DFT results

At the PBEsol level, WAlSe4 (Pmmm, orthorhombic) shows a formation energy per atom of -0.29 eV atom⁻¹.
At the PET-OMAD-S (machine-learned potential) level, TiMo6 (Fmmm, orthorhombic) shows an arithmetic mean of the Voigt and Reuss shear moduli of 77.54 GPa, a VRH Young's modulus of 209.0 GPa, a Poisson's ratio νH in the Hill approximation of 0.348, a longitudinal wave velocity of the polycrystalline aggregate of 5.871 km/s, a S-wave velocity of the polycrystalline material of 2.836 km/s and an elastic Debye temperature θD of 381.9 K.
According to PBEsol, Nb6FePd (Pm-3, cubic) has a Poisson's ratio νH in the Hill approximation of 0.321, a longitudinal wave velocity of the polycrystalline aggregate of 5.936 km/s, a S-wave velocity of the polycrystalline material of 3.048 km/s and an elastic Debye temperature θD of 400.7 K.
At the rVV10 level, CaAuF5 (P-1, triclinic) shows a computed electronic band gap of 2.54 eV.
According to r2SCAN, SnPb2Si13 (P-42m, tetragonal) (-2.4% biaxial strain in the (001) plane) has a total energy per atom referenced to zero strain of 12.42 meV/atom and a half-trace of the in-plane stress tensor (compression negative) of -3.730 GPa.
According to vdW-DF2, TiSn2Pt2Se10 (P3m1, trigonal) (-1.2% uniaxial strain along [1-100]) has an average volume per atom of 26.6 Å^3/atom.
According to r2SCAN, Si2CN4 (Aea2) (+1% uniaxial strain along [010]) (remark: doubtful) has a mh* (harmonic average over directions) of 2.297 m_e.
According to MGGAC, Pb9SnBi2 (P4/mmm, tetragonal) (remark: doubtful: the k-mesh, or the interpolation on it, may be too coarse) has a N(E) within ~0.4 eV of EF of 0.472 states/eV per atom.
At the PBEsol level, Pt2CoAl4 (P4/mmm, tetragonal) shows an elastic stiffness c13 of 140.5 GPa, an elastic stiffness c33 of 216.3 GPa, an elastic stiffness c44 of 79.26 GPa, a largest local magnetic moment (spin contribution) of 0.992 μ_B, a Poisson's ratio νH in the Hill approximation of 0.334 and a longitudinal wave velocity of the polycrystalline aggregate of 5.211 km/s.
According to PBEsol, Rh2CoBi (I4/mmm, tetragonal) has a MAE density (easy axis if positive) of 1.804 MJ/m³, an orbital contribution to the magnetic moment of the most magnetic element of 0.157 μ_B, a Poisson's ratio νH in the Hill approximation of 0.338, a longitudinal wave velocity of the polycrystalline aggregate of 4.629 km/s, a S-wave velocity of the polycrystalline material of 2.289 km/s and an elastic Debye temperature θD of 309.8 K.
At the PET-OMAD-S (machine-learned potential) level, ZrHgS2 (R-3m) (remark: without LO-TO splitting) shows a maximum zone-center phonon frequency (no LO-TO splitting) of 340 1/cm.
At the MS-PBEl level, ZnGeTe (P3m1, trigonal) (remark: doubtful: it includes the strain energy of another functional's geometry) shows a formation energy per atom of 0.08 eV atom⁻¹.
According to HSEsol, Fe2Co2Pd4As3P (Fmm2, orthorhombic) (+3.6% shear strain between [010] and [001]) has a computed electronic band gap of 0.00 eV.
According to LDA, MnRh (Pm-3m) (spins parallel) has a magnetization M of 2.01 μB/atom.
At the rVV10 level, Y4SeS2 (R-3m, rhombohedral) shows an elastic stiffness c33 of 117.6 GPa, an elastic stiffness c44 of 43.96 GPa and a Poisson's ratio νH in the Hill approximation of 0.278.
At the r2SCAN+D3(BJ) level, TiPt2Se3Te3 (P3m1) shows a computed electronic band gap of 0.00 eV.
In the lab, CuInS2 (I-42d) shows a volume of 21.04 Å³/atom (diffraction). According to PBEsol, copper indium sulfide (CuInS2) (Fdd2, orthorhombic) (I-42d order) (remark: doubtful: it relaxed to a cell whose proportions differ from the given one's by over 8%) has an average volume per atom of 20.8 Å^3/atom.
In experiments on Fe (Im-3m), the band gap is 0 eV (a metal, no gap). At the PBEsol+SOC level, bcc iron shows a computed electronic band gap of 0.00 eV.
At the PBEsol+DMFT level, TaFe6Ga (P4/mmm) shows a highest long-lived on-site d-electron moment in the paramagnetic (PM) phase of 1.574 μ_B and a highest instantaneous on-site magnetic moment of the d electrons of 2.196 μ_B.
According to PBEsol, Co6N (P-31m, trigonal) (spins ferromagnetic) has a magnetization M of 1.14 μB/atom.
At the BEEF-vdW level, Fe7Ni3 (C2/m, monoclinic) (+2% uniaxial strain along [001], other dimensions held) shows a computed electronic band gap of 0.00 eV.
At the TASK level, VW3S3Se5 (P3m1) shows a largest local magnetic moment (spin contribution) of 1.308 μ_B.
According to LDA, Ti4MoPt3 (P4/mmm, tetragonal) (on the lattice of Ti4MoCo3) has a N(E) within ~0.2 eV of EF of 1.071 states/eV per atom.
In the lab, Pd0.5Co0.5 (alloy) at ambient pressure shows a band gap of 0 eV (metallic, no gap). According to PBEsol+DMFT, CoPd (R-3m) (at 9 GPa) has a computed electronic band gap of 0.00 eV.
According to HSE06, Hf2ZrS3Te3 (P3m1, trigonal) has a computed electronic band gap of 0.00 eV.
In experiments on unstrained WO3 (P6/mmm), the volume is 14.99 Å³/atom (diffraction). According to r2SCAN, hexagonal tungsten trioxide (P6/mmm, hexagonal) (-1% biaxial strain in the (11-20) plane) has an average volume per atom of 14.8 Å^3/atom.
At the optPBE-vdW level, Sn3Ge12Si (R3m, rhombohedral) (remark: doubtful: it includes the strain energy of another functional's geometry) shows a formation energy per atom of 0.06 eV atom⁻¹.
At the PET-MAD-S 1.6 (machine-learned potential) level, Cd4ZnS5 (R3m, rhombohedral) (+1.6% biaxial strain in the (0001) plane) shows an average volume per atom of 24.6 Å^3/atom.
According to HSE06, ZnSn2Se3 (I4/mmm, tetragonal) (on the lattice of CdSn2Se3) has a N(E) within ~0.2 eV of EF of 0.053 states/eV per atom.
According to PBEsol, HfSi3C4 (P-43m, cubic) (Imm2 order with 50% unlike pairs) has an incompressibility of 195 GPa.
At the r2SCAN level, Hg2Zn6S7Se (P3m1) shows a formation energy per atom of -0.74 eV atom⁻¹.
According to PET-OMat-S (machine-learned potential), Mn4Co2GaSi (P-4m2) (remark: without LO-TO splitting) has a maximum zone-center phonon frequency (no LO-TO splitting) of 340 1/cm.